formula  space group  theory  V/N [Å3/atom]  lab value
Ca2Ta2O7  C2/m  PET-MAD-S 1.6 (machine-learned potential)  16  Ca2Ta2O7 (Fd-3m): volume 12.67 Å³/atom (diffraction)